{"compound": "zinc-blende AlN", "method": "r2SCAN meta-GGA", "atomic volume [Å3/atom]": 10, "lab value": "AlN (P63mc): volume 10.43 Å³/atom (diffraction)"}
{"compound": "cubic perovskite BaTiO3", "system": "(001)-plane biaxial strain: -0.8%", "method": "r2SCAN meta-GGA", "atomic volume [Å3/atom]": 13, "lab value": "unstrained BaTiO3 (Pm-3m): volume 13.14 Å³/atom (298 K, diffraction)"}
{"compound": "Pb6CdSe7", "space_group": "I4/mmm, tetragonal", "method": "PET-OMat-S (machine-learned potential)", "atomic volume [Å3/atom]": 29}
{"compound": "MnCo7", "space_group": "Fm-3m, cubic", "system": "(001)-plane biaxial strain: -1%", "method": "SevenNet-l3i5 (machine-learned potential)", "atomic volume [Å3/atom]": 10}
{"compound": "Zr3Si", "space_group": "Pm-3m, cubic", "method": "DFT (PBEsol)", "atomic volume [Å3/atom]": 19}
{"compound": "Cs3RbSe2", "space_group": "Fmmm, orthorhombic", "method": "DFT (PBEsol)", "atomic volume [Å3/atom]": 46}
{"compound": "Ba2Ag4CuGe3", "space_group": "P-4m2, tetragonal", "system": "(001)-plane biaxial strain: +1.5%", "method": "DFT (PBEsol)", "atomic volume [Å3/atom]": 22}
{"compound": "S7O6F30", "space_group": "R-3, rhombohedral", "method": "rVV10", "atomic volume [Å3/atom]": 12}
{"compound": "rutile-type PdF2", "space_group": "P42/mnm", "method": "r2SCAN meta-GGA", "atomic volume [Å3/atom]": 13, "lab value": "volume 13.87 Å³/atom (diffraction)"}
{"compound": "SnSi8C", "space_group": "R3m", "method": "DFT (PBEsol)", "atomic volume [Å3/atom]": 19}
{"compound": "BeAg2SiTe3S", "space_group": "P1, triclinic", "method": "PET-OMat-S (machine-learned potential)", "atomic volume [Å3/atom]": 26}
{"compound": "tetradymite-type Sb2SeTe2", "space_group": "R-3m, rhombohedral", "system": "(11-20)-plane biaxial strain: -2%", "method": "vdW-DF-cx", "atomic volume [Å3/atom]": 30, "lab value": "unstrained Sb2SeTe2 (R-3m): volume 30.32 Å³/atom (302 K, diffraction)"}